DFT results

With r2SCAN meta-GGA, we obtain for Lu2O2Te (I4/mmm) an average volume per atom of 18.1 Å³ per atom.
Calculations on Pd5ZnI (P4/mmm) with DFT (PBEsol) yield a shear modulus of elasticity of 35 GPa and a Young modulus of 97 GPa.
Calculations on Al2SbAs (I-42d) with DD-r²SCANH with spin-orbit coupling yield a theoretical electronic band gap of 1.88 eV.
Calculations on MnCu4O2 (R-3) (elements: metals) with r2SCAN meta-GGA yield a formation energy E_f of the most favorable swap defect between two different elements of 0.84 eV.
Calculations on the La2RhCu2(010) surface (Cmcm) with RPBE yield a DFT (RPBE) adsorption energy for N* of -0.32 eV.
Calculations on the (10-11) surface of HfW4C5 (P63/mmc) with r2SCAN meta-GGA yield a surface energy per unit area of 3.40 J m-2.
Calculations on cubic perovskite RbMgCl3 with HSE06 hybrid DFT yield a theoretical electronic band gap of 5.83 eV.
With r2SCAN meta-GGA, we obtain for Nb3WCrSiB2 (Fmm2) a total magnetic moment per atom of 0.00 μB per atom.
Calculations on Cr2Te4O11 (P21) with r2SCAN meta-GGA yield a mass per unit volume of 5.12 g cm⁻³, a decomposition energy ΔE_d (compound minus competing phases) of -3 meV per atom and a cohesive energy (E_coh) of 4.25 eV/atom.
Calculations on CuAu-type NbIr with r2SCAN meta-GGA yield a formation energy per atom of -0.59 eV/atom.
With r2SCAN meta-GGA, we obtain for the (001) surface of Ta3W (Immm) a surface energy per unit area of 2.89 J m-2.
Calculations on LiCu4Ga15As10S10 (P-4) with r2SCAN meta-GGA yield a formation energy per atom of -0.60 eV/atom.
Calculations on CaCoRuSi2 (I-4m2) (vacancy: Co) with r²SCAN, with the LDA for the positron, unrelaxed yield a positron lifetime τ_v with a vacancy on the Co site of 192 ps.
With r²SCAN+rVV10, we obtain for (As4S5)(S8)3 (P1) a mass per unit volume of 2.31 g cm⁻³, a decomposition energy ΔE_d (compound minus competing phases) of 27 meV per atom and a cohesive energy (E_coh) of 3.10 eV/atom.
Calculations on the (0001) surface of Al2Cr2Te5 (P63/mmc) with r²SCAN+rVV10 yield a surface energy per unit area of 0.12 J m-2.
Calculations on Si12O23 (C2) with r2SCAN meta-GGA yield a formation energy per atom of -2.94 eV/atom.
With HSE06 hybrid DFT, we obtain for KNb3O8 (Cmcm) an average volume per atom of 15.2 Å³ per atom. In experiments on it, the volume is 14.91 Å³/atom (diffraction).
Calculations on RbCdAs (P63/mmc) with HSE06 hybrid DFT yield a theoretical electronic band gap of 0.49 eV.
Calculations on the TaCoSi(101) surface (Pnma) (non-spin-polarized) with r2SCAN meta-GGA yield an E_vac − E_F of 4.24 eV.
With HSE06 hybrid DFT, we obtain for ThNF (Pnma) a theoretical direct band gap of 4.48 eV. As measured, ThNF (R-3m) has a band gap of 3.0 eV (approximate experimental value).
Calculations on AgMg4V3O12 (I-42d) with r2SCAN meta-GGA yield a mass per unit volume of 4.00 g cm⁻³, a decomposition energy ΔE_d (compound minus competing phases) of 8 meV per atom and a cohesive energy (E_coh) of 5.50 eV/atom.
Calculations on PdPtTl2 (Cmcm) with r2SCAN meta-GGA yield a formation energy per atom of -0.12 eV/atom.
Calculations on a neutral C-site vacancy (V(C)) in TaW7C8 (P-6m2) (at the C-rich extreme) with r2SCAN meta-GGA yield a defect formation enthalpy ΔH_f of 1.88 eV.
Calculations on the (103) surface of Mg3ZnTe4 (I-42m) with r2SCAN meta-GGA yield a surface energy per unit area of 0.46 J m-2.